DFT results

Formula, Space group, System, Functional, Remark, Result, expt.
RhAg3Zn4, P4/mmm, "neutral V_Zn center (next to 8 Ag and 6 Zn), supercell size: 32 atoms", hybrid DFT (HSE06), -, average DOS within approximately ±0.4 eV of the Fermi level 0.220 states/eV per atom, -
SiC, P3m1, "Zn_Si center (site 4 of 5), site fraction 1/20", DFT-LDA, doubtful: it includes the strain energy of another functional's geometry, substitution energy 4.42 eV, -
BeZnGe2N4, I-4, "Sn_Ge center (site 2 of 2), site fraction 1/10", PBEsol+D3, doubtful: it includes the strain energy of another functional's geometry, substitution energy 1.08 eV, -
Ge2SeTe, R3m, "As_Te center, site fraction 1/7", hybrid DFT (HSE06), doubtful: it includes the strain energy of another functional's geometry, substitution energy 0.61 eV, -
BaTiNiAs2, I-4m2, -, DFT (r2SCAN), -, a-axis length 4.020 Å; c 13.47 Å, -
RuI3, P6_3/mcm, "Fe_Ru center, site fraction 1/6", DFT (r2SCAN), doubtful: it includes the strain energy of another functional's geometry, substitution energy -0.75 eV, -
Sc3Te2Se2, P-1, "Ga substituting for Sc (next to 3 Se and 3 Te), 1 in 12", optB88-vdW, doubtful: it includes the strain energy of another functional's geometry, substitution energy 2.68 eV, -
ZrTi2SnSe8, C2/m, "two-dimensional (2D) nanosheet, layer number N = 1", DFT (r2SCAN), -, electron work function 5.81 eV, -
CaRh2GaSi, P4/nmm, "Cu_Ga center, site fraction 1/6", r²SCAN+SOC, -, average DOS within approximately ±0.4 eV of the Fermi level 0.338 states/eV per atom, -
Sc4PdAg3, P4/mmm, -, PET-OMat-S (machine-learned potential), -, mean atomic volume 19.8 Å^3/atom, -
α-Ta, -, -, ADP (force field), -, mean atomic volume 18.0 Å^3/atom, volume = 18.06 Å³/atom (diffraction)
Ti3Si, Pm-3n, -, DFT (r2SCAN), -, calculated electronic band gap 0.00 eV, -
Hf3TiAs4, P3m1, "(11-20) facet, thickness t = 7.4 Å", DFT (PBEsol), -, average DOS within approximately ±0.2 eV of the Fermi level 0.628 states/eV per atom, -
FeNi2GeO6, R3, "neutral V_Fe center, supercell size: 40 atoms", AM05, -, average DOS within approximately ±0.4 eV of the Fermi level 0.482 states/eV per atom; degree of spin polarisation around E_F -25.77 %; total spin magnetic moment of the cell 21.89 μ_B; maximum local spin moment 3.863 μ_B, -
Ta2Pd, P4/nmm, -, PET-MAD-S 1.6 (machine-learned potential), without LO-TO splitting, highest Γ-point phonon frequency 176 cm⁻¹, -
InAlPSb, P3m1, -, r²SCAN50, -, calculated max. energy gap near E_F 2.814 eV; calculated occupied-unoccupied gap 2.814 eV, -